{"compound": "FeVO4", "space_group": "I-4", "method": "r2SCAN+U", "heat of formation [eV/atom]": -2.01, "lab value": "FeVO4 (P-1): formation enthalpy = -277.72 kcal/mol (298 K)"}
{"compound": "rhombohedral ThC", "space_group": "R3m, no. 160", "method": "r2SCAN", "heat of formation [eV/atom]": -0.38, "lab value": "ThC (Fm-3m): formation enthalpy = -123.8 kJ/mol (298 K, standard enthalpy of formation)"}
{"compound": "Zn3O2S", "space_group": "P3", "method": "r2SCAN+rVV10", "heat of formation [eV/atom]": -1.37}
{"compound": "orthorhombic MgPdCu", "space_group": "Ama2, no. 40", "method": "r2SCAN", "heat of formation [eV/atom]": -0.46}
{"compound": "MoOBr3", "space_group": "P42nm", "method": "r2SCAN+U+rVV10", "heat of formation [eV/atom]": -0.96, "lab value": "MoOBr3 (phase not stated): formation enthalpy = -464 kJ/mol"}
{"compound": "monoclinic Ca3Ru", "space_group": "C2/m, no. 12", "method": "r2SCAN", "heat of formation [eV/atom]": 0.01}
{"compound": "orthorhombic Ca2Cu3O5", "space_group": "Cmmm, no. 65", "method": "r2SCAN+U", "heat of formation [eV/atom]": -1.79}
{"compound": "Heusler Co2MnSi", "space_group": "Fm-3m, no. 225", "method": "r2SCAN", "heat of formation [eV/atom]": -0.49, "lab value": "formation enthalpy = -169.6 kJ/mol (powder, 298 K, high-temperature direct synthesis calorimetry)"}
{"compound": "Ta2ON2", "space_group": "P2/m", "method": "r2SCAN", "heat of formation [eV/atom]": -1.77}
{"compound": "trigonal ScMoO2", "space_group": "P-3, no. 147", "method": "r2SCAN", "heat of formation [eV/atom]": -2.62}
{"compound": "monoclinic Ni3PtSi4", "space_group": "P21/m, no. 11", "method": "r2SCAN", "heat of formation [eV/atom]": -0.53}
{"compound": "cubic RbBaLuSeO6", "space_group": "F-43m, no. 216", "method": "r2SCAN", "heat of formation [eV/atom]": -2.19}
{"compound": "AlMo3O6", "space_group": "Pna21", "method": "r2SCAN", "heat of formation [eV/atom]": -2.13}
{"compound": "cubic Sc4CoRu7Sb4", "space_group": "P-43m, no. 215", "method": "r2SCAN", "heat of formation [eV/atom]": -0.61}
{"compound": "AgNbO4", "space_group": "P-1", "method": "r2SCAN", "heat of formation [eV/atom]": -1.73}
{"compound": "NbW2Mn4B4", "space_group": "I4/mmm", "method": "r2SCAN", "heat of formation [eV/atom]": -0.31}
{"compound": "trigonal ScTa3Fe7Ni", "space_group": "P3m1, no. 156", "method": "r2SCAN", "heat of formation [eV/atom]": -0.10}
{"compound": "hexagonal Zr3Co3Ge2As", "space_group": "P-62m, no. 189", "method": "r2SCAN", "heat of formation [eV/atom]": -0.70}
{"compound": "monoclinic NiAl2ZrN4", "space_group": "C2/m, no. 12", "method": "r2SCAN", "heat of formation [eV/atom]": -1.25}
{"compound": "NaWSi2", "space_group": "Cmcm", "method": "r2SCAN", "heat of formation [eV/atom]": -0.18}
{"compound": "rhombohedral Zr8MnRu3O2", "space_group": "R-3m, no. 166", "method": "r2SCAN", "heat of formation [eV/atom]": -1.13}
{"compound": "triclinic CuRu2OI6", "space_group": "P-1, no. 2", "method": "r2SCAN+rVV10", "heat of formation [eV/atom]": -0.25}
{"compound": "monoclinic Ga2RuOS2", "space_group": "Pc, no. 7", "method": "r2SCAN+rVV10", "heat of formation [eV/atom]": -0.96}
{"compound": "orthorhombic Al2O3", "space_group": "Cmc21, no. 36", "method": "r2SCAN", "heat of formation [eV/atom]": -3.21, "lab value": "Al2O3 (rhombohedral, R-3c): formation enthalpy = -1675.7 kJ/mol (298 K)"}
{"compound": "tetragonal Zn2GeO4", "space_group": "I-42d, no. 122", "system": "NSP calculation", "method": "r2SCAN+U", "heat of formation [eV/atom]": -1.82}
{"compound": "orthorhombic AlGe5", "space_group": "Cmcm, no. 63", "system": "NSP calculation", "method": "r2SCAN", "heat of formation [eV/atom]": 0.01}
{"compound": "triclinic Tm3Y13O24", "space_group": "P1, no. 1", "method": "r2SCAN", "heat of formation [eV/atom]": -3.90}
{"compound": "monoclinic BiAl2O5", "space_group": "P21, no. 4", "method": "r2SCAN+rVV10", "heat of formation [eV/atom]": -2.38}
{"compound": "triclinic Nb2VO7", "space_group": "P1, no. 1", "method": "r2SCAN+U+rVV10", "heat of formation [eV/atom]": -2.79}
{"compound": "Bi14Mo5O36", "space_group": "C2", "method": "r2SCAN+rVV10", "heat of formation [eV/atom]": -1.71}
{"compound": "monoclinic Ba3N10", "space_group": "C2/m, no. 12", "method": "r2SCAN", "heat of formation [eV/atom]": -0.45}
{"compound": "monoclinic HfTi3O5", "space_group": "P21, no. 4", "method": "r2SCAN+U", "heat of formation [eV/atom]": -2.96}